First-principles data

According to PBEsol, monoclinic HfO2 (P21/c) (remark: without LO-TO splitting) has a highest-frequency Γ mode without LO–TO splitting of 768 1/cm. In experiments on HfO2 (P21/c), the highest zone-centre phonon is 773 cm⁻¹ (Raman scattering).

At the PET-MAD-S 1.6+D3(BJ) (machine-learned potential) level, Mg3Cd5Te8 (Pm) shows an E_f of -0.74 eV atom⁻¹.

According to WC, cobalt monoaluminide (Pm-3m) (cell parameters taken from RuAl) has a net magnetic moment μ of 0.00 μ_B/atom.

According to MACE-MPA-0 (machine-learned potential), Cd2PI (P3m1) (+3% [11-20] uniaxial strain, lateral dimensions fixed) has a strain energy Es of 4.702 meV per atom and a σ_uniaxial (tensile > 0) of 1.532 GPa.

According to PBEsol, InSn (P63/mmc) (biaxial ε∥ = +1%, (11-20) plane) has a cell parameter a of 4.414 Å, a lattice parameter c of 6.790 Å, a crystallographic density Dx of 6.859 g cm⁻³, a mean NN distance of 3.048 Å, a minimum distance from Sn to its nearest neighbors of 3.048 Å and a longest Sn–X distance (X = first-shell neighbor) of 3.049 Å.

According to rigid-ion Morse (force field), CuFeZr2O6 (R3) has a mean atomic volume of 11.4 A^3/atom.

According to r²SCAN, a 2D sheet of NbSSe (remark: doubtful) has an electron work function of 5.81 eV.

At the PBE level, Zr6IrNi6Al16 (Fm-3m) shows a largest atomic spin magnetic moment of 0.000 Bohr magnetons.